First-principles data

We ran DFT (r2SCAN) on Hf2BN [P6_3/mmc] and found that its decomposition energy ΔEd (compound minus competing phases) is 39 meV atom⁻¹ and its electronic density of states at the Fermi level N(EF) is 0.24 per eV per atom.
When TaSn8Ti2GaO16 [C222] is calculated with r2SCAN+U, the theoretical energy gap is 1.48 eV.
When Ba4Mn3CrS8O32 [C2] is calculated with r2SCAN+U, the ΔEf is -2.16 eV/atom.
We ran band alignment (HSE06, as a correction to r2SCAN+rVV10) on the (100) surface of Ti2Bi2NaKO8 [P2_1] (against: CdTe) and found that its E_CBM − E_CBM(CdTe) for the most stable facet in HSE06 is 3.26 eV, its Ev(CdTe) − Ev (HSE06, lowest-energy facet) is -0.91 eV and its minimum band offset relative to CdTe (HSE06) is -0.91 eV.
When the (10-1) surface of ZnSr2O3 [C2/c] is calculated with DFT (r2SCAN), the surface energy γ is 0.74 J/m2.
We ran r2SCAN+U on V3(PO4)2 [P21/c] and found that its ρ_calc is 3.76 g/cc and its decomposition energy ΔEd (compound minus competing phases) is 23 meV atom⁻¹.
We ran DFT (r2SCAN) on the (010) surface of Ba3SrGe2 [Pmc21] (remark: on (010), with the saddle 0.09 eV below the gas) and found that its r²SCAN barrier height Eb for dissociative chemisorption of gaseous NH3 is 0.00 eV.
When LuHf2Pt3SnGeBi [C222_1] is calculated with DFT (r2SCAN), the net spin moment is 0.00 μB/atom.
We ran hybrid DFT (HSE06) on V2SnI6 [P-31m] and found that its theoretical Eg^dir is 2.73 eV.
When Hf4Y3N8 [C2/m] is calculated with DFT (r2SCAN), the atomic volume is 13.6 Å^3/atom.
We ran r2SCAN+rVV10 on the (111) surface of AlPtCu2 [I-4m2] and found that its WF is 4.72 eV.
When Bi2SnIn4Te [I-42m] is calculated with r2SCAN+rVV10, the ΔEf is -0.12 eV/atom.
We ran DFT (r2SCAN) on Sn5AlPt6 [P-62m] and found that its ρ_calc is 12.58 g/cc, its decomposition energy ΔEd (compound minus competing phases) is 42 meV atom⁻¹, its E_coh is 5.15 eV/atom and its electronic density of states at the Fermi level N(EF) is 0.35 per eV per atom.
When CuAu-ordered GaAlAs2 [P-4m2] is calculated with r2SCAN+rVV10, the Wulff shape elongation is 1, the Wulff shape flatness is 1.01, the area fraction of the dominant facet family in the Wulff shape is 62 %, the weighted surface energy γ̄ (Wulff shape) is 0.93 J/m2, the E_form (5 nm NP) is -0.348 eV/atom and the sphericity of the Wulff shape is 0.92.
We ran DFT (r2SCAN) on Ca2As2O7 [C2/c] and found that its theoretical energy gap is 4.43 eV.
When W26C27 [Amm2] is calculated with DFT (r2SCAN), the atomic volume is 10.6 Å^3/atom.
We ran DFT (r2SCAN) on Sn3HfO8 [Cmmm] and found that its ρ_calc is 7.50 g/cc, its decomposition energy ΔEd (compound minus competing phases) is 27 meV atom⁻¹ and its E_coh is 5.56 eV/atom.
We ran r2SCAN+rVV10 on α-P4S4 and found that its modulus of elasticity in shear is 8 GPa and its Young's modulus (Y) is 19 GPa.
When the (121) surface of Ti5Ge4 [Pnma] is calculated with DFT (r2SCAN), the surface energy γ is 1.82 J/m2.
We ran DFT (r2SCAN) on ZnZrGe [Pnma] and found that its atomic volume is 17.1 Å^3/atom.
We ran r2SCAN+rVV10 on Gd3NbO7 [Cmcm] and found that its DOS effective mass of electrons mde is 3.67 m0, its m*_DOS,h is 2.42 m0, its closest approach in energy of the next band to the lowest conduction band in the vicinity of the CBM is 0.00 eV, its minimum directional electron effective mass is 0.93 m0, its electron effective mass in the heaviest direction is 4.28 m0 and its energy separation between the CBM and the opposite-spin conduction band edge is 0.00 eV.
We ran DFT (r2SCAN) on MgNi2As2 [I4/mmm] and found that its ρ_calc is 6.30 g/cc, its decomposition energy ΔEd (compound minus competing phases) is 159 meV atom⁻¹, its E_coh is 3.65 eV/atom and its electronic density of states at the Fermi level N(EF) is 0.43 per eV per atom.
We ran r2SCAN+U on Al3UMo4O20 [P1] and found that its largest site-resolved magnetic moment is 0.77 μ_B and its magnetization is 0.00 T.
We ran DFT (r2SCAN) on Ca2PbZrO6 [R-3] and found that its compression modulus is 128 GPa.
We ran r2SCAN+rVV10 on Sc5BiSb4 [I4/m] and found that its atomic volume is 25.5 Å^3/atom.
We ran DFT (r2SCAN) on RuCoTe4 [P2_1/c] and found that its atomic volume is 22.1 Å^3/atom.
When Mg2SrGe2 [I4/mmm] is calculated with DFT (r2SCAN), the compression modulus is 51 GPa.
As measured, In3Y (Pm-3m) has a volume of 24.33 Å³/atom (diffraction). When AuCu3-type In3Y [Pm-3m] is calculated with DFT (r2SCAN), the atomic volume is 24.6 Å^3/atom.
When NbCu2RbSe2S2 [P-4] is calculated with r2SCAN+rVV10, the net spin moment is 0.00 μB/atom.
When WTaAgS4 [Cmcm] (element: Ag, temperature: 600, vacancies: 0) is calculated with PET-MAD corrected by r2SCAN+rVV10, by classical dynamics, the log Ag tracer diffusivity (or upper bound) in the defect-free crystal at 600 K is -4.52 log₁₀ of cm²/s, the log₁₀ σ_Ag (ionic, 600 K, perfect crystal, MD with DFT-corrected potential, value or upper limit) is 0.34 S/cm and the Ag diffusion activation energy Ea (pristine crystal, MD with a DFT-corrected MLIP) is 0.15 eV.
When LiSiON [Pca2_1] is calculated with DFT (r2SCAN), the ΔEf is -2.04 eV/atom.
We ran DFT (r2SCAN) on WTi3C4 [R-3m] and found that its atomic volume is 10.1 Å^3/atom.